{"compound": "Ag1 Ba1 O5 Pu1", "space_group": "C2/c", "method": "r²SCAN+U", "mean atomic volume [A^3/atom]": 17.6}
{"compound": "Ir1 La3 Ni3", "space_group": "Cmcm", "method": "r2SCAN", "mean atomic volume [A^3/atom]": 20.7}
{"compound": "Cu5 La2 Pd5", "space_group": "Pmmm", "method": "r2SCAN", "mean atomic volume [A^3/atom]": 16.9}
{"compound": "ordered TiIn0.75Al0.25", "space_group": "P4/mmm", "method": "r2SCAN", "mean atomic volume [A^3/atom]": 18.4}
{"compound": "Mg2 Sr1 Y1", "space_group": "P4/mmm", "method": "r2SCAN", "mean atomic volume [A^3/atom]": 31.6}
{"compound": "Cs3 F8 Te1", "space_group": "I-42m", "method": "r2SCAN", "mean atomic volume [A^3/atom]": 19.9}
{"compound": "YCu2Br6", "space_group": "C2/c", "method": "r²SCAN+U+rVV10", "mean atomic volume [A^3/atom]": 29.2}
{"compound": "Ag5 Ir1 Sc6", "space_group": "Immm", "method": "r2SCAN", "mean atomic volume [A^3/atom]": 19.3}
{"compound": "Cu2 Sr5 Zn5", "space_group": "C2/m", "method": "r2SCAN", "mean atomic volume [A^3/atom]": 27.4}
{"compound": "O5 Pu1 Sb1", "space_group": "C2/c", "method": "r²SCAN+U", "mean atomic volume [A^3/atom]": 13.8}
{"compound": "Hg1 I6 Na2 Sn1", "space_group": "R3", "method": "r²SCAN+rVV10", "mean atomic volume [A^3/atom]": 38.9}
{"compound": "Pu2I5", "space_group": "C2/c", "method": "r²SCAN+U", "mean atomic volume [A^3/atom]": 38.9}
{"compound": "LaSc5Rh4", "space_group": "P4/mmm", "method": "r2SCAN", "mean atomic volume [A^3/atom]": 19.2}
{"compound": "Y3RuAg", "space_group": "C2/m", "method": "r2SCAN", "mean atomic volume [A^3/atom]": 24.6}
{"compound": "Nd(HSeO3)(SeO3)·2H2O", "space_group": "P212121", "method": "r²SCAN+rVV10", "mean atomic volume [A^3/atom]": 11.9, "expt.": "NdH5Se2O8 (P21/c): volume 12.20 Å³/atom (293 K, diffraction)"}
{"compound": "Ga1 O1 Se1 Tl1", "space_group": "Pca21", "method": "r²SCAN+rVV10", "mean atomic volume [A^3/atom]": 22.0}
{"compound": "CaNi4Si2", "space_group": "I4/mcm", "method": "r2SCAN", "mean atomic volume [A^3/atom]": 13.3}
{"compound": "Cu1 Pt3 Sc4", "space_group": "R-3m", "method": "r2SCAN", "mean atomic volume [A^3/atom]": 17.5}
{"compound": "In1 Na2 Pt3", "space_group": "R-3m", "method": "r2SCAN", "mean atomic volume [A^3/atom]": 18.9}
{"compound": "BiNpF", "space_group": "C2/m", "method": "r2SCAN", "mean atomic volume [A^3/atom]": 25.2}
{"compound": "Co6 Ge2 Si1", "space_group": "Amm2", "method": "r2SCAN", "mean atomic volume [A^3/atom]": 11.4}
{"compound": "YMg9Pd3", "space_group": "C2/m", "method": "r2SCAN", "mean atomic volume [A^3/atom]": 19.9}
{"compound": "Fe1 Nb1 Ni2", "space_group": "I4/mmm", "method": "r2SCAN", "mean atomic volume [A^3/atom]": 12.4}
{"compound": "post-spinel NaRu2O4", "method": "r2SCAN", "mean atomic volume [A^3/atom]": 10.6}
{"compound": "Hf1 Mn5", "space_group": "F-43m", "method": "r2SCAN", "mean atomic volume [A^3/atom]": 14.4}
{"compound": "Au1 La4 Pt1", "space_group": "P21/m", "method": "r2SCAN", "mean atomic volume [A^3/atom]": 31.6}
{"compound": "Be3 Fe4 O12 Se1 Si3", "space_group": "P2", "method": "r²SCAN+U", "mean atomic volume [A^3/atom]": 12.3, "expt.": "Be3 Fe4 O12 Se1 Si3 (P-43n): volume 12.36 Å³/atom (diffraction)"}
{"compound": "WAl14", "space_group": "P42/mnm", "method": "r2SCAN", "mean atomic volume [A^3/atom]": 16.0}
{"compound": "Fe1 Si1 Y2", "space_group": "Amm2", "method": "r2SCAN", "mean atomic volume [A^3/atom]": 22.3}
{"compound": "Pt2 S2 Y7", "space_group": "Imm2", "method": "r2SCAN", "mean atomic volume [A^3/atom]": 24.6}
{"compound": "Gd2PtBr2", "space_group": "R-3m", "method": "r²SCAN+rVV10", "mean atomic volume [A^3/atom]": 28.3}
{"compound": "Hf1 O7 Si2 Sr1", "space_group": "P21/c", "method": "r2SCAN", "mean atomic volume [A^3/atom]": 13.2}